Simulation summary

Task: estimate the r²SCAN result for Ca2Cu2AsSb (space group P-6m2, no. 187).
Answer: mean atomic volume 22 Å^3/atom

Q: What does CHGNet 0.3.0 (machine-learned potential) give for Ta8Nb3 (space group C2/m, no. 12)?
A: The mean atomic volume is 18 Å^3/atom.

Q: What does r²SCANh give for ilmenite-type ZnTiO3?
A: The mean atomic volume is 10 Å^3/atom.

Q: What does r²SCAN give for GeSiCSn (space group I212121, no. 24) (+2% axial strain in the [010] direction)?
A: The mean atomic volume is 18 Å^3/atom.

Task: estimate the PBE0 result for Mg2Hg2SSe3 (space group R3m).
Answer: mean atomic volume 27 Å^3/atom

Q: What does GGA-PBEsol give for MgPb5Se6 (space group R32)?
A: The mean atomic volume is 33 Å^3/atom.

Q: What does r²SCAN give for Y3Au2Ag3 (space group P-62m, no. 189)?
A: The mean atomic volume is 23 Å^3/atom.

In experiments on KNbO3 (P4mm), the volume is 12.98 Å³/atom (diffraction).
Task: estimate the LDA result for KNbO3 (space group Pm-3m).
Answer: mean atomic volume 12 Å^3/atom

As measured, C16H6S6 (C2/c) at ambient pressure has a volume of 12.73 Å³/atom (160 K, diffraction).
Task: estimate the PET-MAD-S 1.6+D3(BJ) (machine-learned potential) result for C16H6S6 (space group C2/c, no. 15) (pressure: 2 GPa).
Answer: mean atomic volume 11 Å^3/atom

Task: estimate the MACE-MPA-0 (machine-learned potential) result for FePd (space group Pmma, no. 51).
Answer: mean atomic volume 14 Å^3/atom

Task: estimate the HSE result for Au3In3S3Te2Se (space group Cm, no. 8) (remark: doubtful: this method may have relaxed the cell to another structure than the given one).
Answer: mean atomic volume 30 Å^3/atom

Task: estimate the SevenNet-0 (machine-learned potential) result for K2SnH5F (space group I4mm, no. 107).
Answer: mean atomic volume 17 Å^3/atom

In experiments on unstrained C16H4Cl4N4 (P-1), the volume is 12.89 Å³/atom (296 K, diffraction).
Task: estimate the HSE06+D3(BJ) result for C16H4Cl4N4 (space group P-1) (+1% biaxial strain in the (001) plane).
Answer: mean atomic volume 13 Å^3/atom

In the lab, unstrained InP (F-43m) shows a volume of 25.27 Å³/atom (diffraction).
Task: estimate the GGA-PBEsol result for NaCl-type InP (under biaxial strain of -1.5% in the (001) plane).
Answer: mean atomic volume 20 Å^3/atom

Q: What does r²SCAN give for BaBiCuSe3 (space group Cmcm)?
A: The mean atomic volume is 27 Å^3/atom.

As measured, NiFe (P4/mmm) has a volume of 11.49 Å³/atom (diffraction).
Q: What does optB86b-vdW give for NiFe (space group Pm-3m, no. 221)?
A: The mean atomic volume is 11 Å^3/atom.

Task: estimate the r²SCAN result for In3TiCu2O6 (space group C2/m, no. 12).
Answer: mean atomic volume 14 Å^3/atom

Task: estimate the N12 result for WMnFeGa (space group F-43m, no. 216).
Answer: mean atomic volume 12 Å^3/atom

As measured, Ca2PbO4 (Pbam) has a volume of 13.73 Å³/atom (diffraction).
Q: What does r²SCAN give for Ca2PbO4 (space group I4/mmm, no. 139)?
A: The mean atomic volume is 15 Å^3/atom.

Experiment gives Ba2DyBiO6 (Fm-3m) at ambient pressure a volume of 15.81 Å³/atom (diffraction).
Task: estimate the PET-OMat-S (machine-learned potential) result for Ba2DyBiO6 (space group Fm-3m, no. 225) (pressure: 4 GPa).
Answer: mean atomic volume 16 Å^3/atom

Q: What does r²SCAN give for Hf5Zn3 (space group P4/mmm, no. 123) (under biaxial strain of -1% in the (001) plane)?
A: The mean atomic volume is 19 Å^3/atom.

As measured, unstrained K2MoOCl5 (Pnma) has a volume of 25.21 Å³/atom (diffraction).
Task: estimate the GGA-PBEsol result for K2MoOCl5 (space group I4mm, no. 107) (-1% axial strain in the [100] direction).
Answer: mean atomic volume 25 Å^3/atom

Q: What does vdW-DF-cx give for Sr2RuS4 (space group I4/mmm, no. 139) (pressure: 2 GPa)?
A: The mean atomic volume is 22 Å^3/atom.

Q: What does PET-MAD-S 1.6+D3(BJ) (machine-learned potential) give for C5H8Te3 (space group C2/c) (at 6 GPa)?
A: The mean atomic volume is 11 Å^3/atom.